Simulation summary

r²SCAN predicts that C40 vanadium disilicide (spin polarization neglected) has a bulk modulus of 189 GPa. In experiments on VSi2 (P6222), the bulk modulus is 167.2 GPa (single crystal, Hill average of measured single-crystal elastic constants).
r²SCAN gives hexagonal Hf2TaB4N (P63/mmc, No. 194) a bulk modulus of 285 GPa.
r²SCAN predicts that tetragonal Y2CoAl4Si2 (I4/mmm, No. 139) has a bulk modulus of 102 GPa.
r²SCAN predicts that trigonal Ba3Al2Si4 (P-3m1, No. 164) has a bulk modulus of 52 GPa.
r2SCAN+rVV10 gives triclinic K2C7N10 (P1, No. 1) a bulk modulus of 42 GPa.
r2SCAN+rVV10 predicts that monoclinic Na3AgAu2Bi2 (C2/m, No. 12) has a bulk modulus of 33 GPa.
r2SCAN+rVV10 gives hexagonal LaPtAu (P-62m, No. 189) a bulk modulus of 112 GPa.
r2SCAN+rVV10 gives ZrOTe (P4/nmm) a bulk modulus of 56 GPa.